Within DFT (r2SCAN), magnesium sulfite (R-3) is found to have a calculated E_gap of 5.3 eV.
Within hybrid DFT (HSE06), Ag1 Bi1 Pt1 S2 (Cmc2_1) is found to have a calculated E_gap of 0.2 eV.
Ga16 La7 O36 Os1 (Cm) was studied in hybrid DFT (HSE06), where its calculated E_gap equals 2.3 eV.
bcc SF6 (Im-3m) was studied in hybrid DFT (HSE06), where its calculated E_gap equals 8.6 eV.
Within hybrid DFT (HSE06), Bi1 S3 Sc1 (Pnma) is found to have a calculated E_gap of 2.2 eV.
Within hybrid DFT (HSE06), Cr1 Na1 Se2 (R-3m) is found to have a calculated E_gap of 1.4 eV.
Within hybrid DFT (HSE06), In2 Mg2 S5 (P-3m1) is found to have a calculated E_gap of 2.1 eV.
O3 Si1 Sn1 (P2/c) was studied in r²SCAN0, where its calculated E_gap equals 4.2 eV.
K2Lu(CO3)(PO4) (P21/m) was studied in hybrid DFT (HSE06), where its calculated E_gap equals 6.2 eV.
La3MnGaS7 (P63) was studied in hybrid DFT (HSE06), where its calculated E_gap equals 3.0 eV.
Within hybrid DFT (HSE06), K2Ti4O9 (C2/m) is found to have a calculated E_gap of 4.9 eV. In the lab, K2Ti4O9 (C2/m) shows a band gap of 3.54 eV (optical absorption edge).
F1 K1 O4 S1 Sn1 (P-1) was studied in hybrid DFT (HSE06), where its calculated E_gap equals 4.8 eV.
Within hybrid DFT (HSE06), Ga2 Ge1 N4 Zn1 (Pmn2_1) is found to have a calculated E_gap of 3.2 eV. Experiment gives Ga2 Ge1 N4 Zn1 (alloy, P63mc) a band gap of 3.02 eV.
Ba1 Ge1 Li2 O4 (I-42m) was studied in HSE06+D3, where its calculated E_gap equals 5.8 eV.
O6 V1 Y3 (R-3) was studied in r²SCAN+U, where its calculated E_gap equals 1.6 eV.
Within r²SCANh, Hf2ZrN4 (Cmcm) is found to have a calculated E_gap of 0.8 eV.
ScV3O9 (P21) was studied in hybrid DFT (HSE06), where its calculated E_gap equals 3.1 eV.
Within DFT (r2SCAN), Pt3SnBi5 (P31m) is found to have a calculated E_gap of 0.0 eV.
Cs2 Ge1 I4 (I4/mmm) was studied in G0W0 with spin-orbit coupling, where its calculated E_gap equals 1.4 eV.
ordered Sr0.5Ca0.5TiO3 (Cmcm) was studied in G0W0 with spin-orbit coupling, where its calculated E_gap equals 3.9 eV.
Within hybrid DFT (HSE06), S4 Sn1 Zn2 (I-4) is found to have a calculated E_gap of 2.6 eV.
Within hybrid DFT (HSE06), Cr1 In1 O3 (R-3) is found to have a calculated E_gap of 3.8 eV.
Ba1 K1 O4 V1 (Pnma) was studied in hybrid DFT (HSE06), where its calculated E_gap equals 5.6 eV.
Within G0W0 with spin-orbit coupling, Be1 Cd3 Se4 (I-42m) is found to have a calculated E_gap of 2.2 eV.
Within hybrid DFT (HSE06), antiperovskite Sr3SbN is found to have a calculated E_gap of 1.0 eV. Experiment gives it an optical gap of 1.15 eV (at an unstated temperature, by diffuse reflectance, on a powder).
Within DFT (r2SCAN), CuRhTe4 (P2/m) is found to have a calculated E_gap of 0.0 eV.
Within GW (G0W0@r²SCAN), As15 Be16 Bi1 P16 Si16 (P1) (start: r²SCAN) is found to have a calculated E_gap of 1.8 eV.
K1 Li1 S1 (P4/nmm) was studied in hybrid DFT (HSE06), where its calculated E_gap equals 4.3 eV.
LiHgAsO4 (Pnma) was studied in hybrid DFT (HSE06), where its calculated E_gap equals 2.5 eV.
Hg1 N2 Si1 (Pna2_1) was studied in hybrid DFT (HSE06), where its calculated E_gap equals 1.7 eV.
CuIn5Se8 (P-42m) was studied in hybrid DFT (HSE06), where its calculated E_gap equals 1.1 eV. Experimentally, CuIn5Se8 (P-42m) has a band gap of 1.32 eV (film).
lanarkite (monobasic lead sulfate) was studied in hybrid DFT (HSE06), where its calculated E_gap equals 4.3 eV.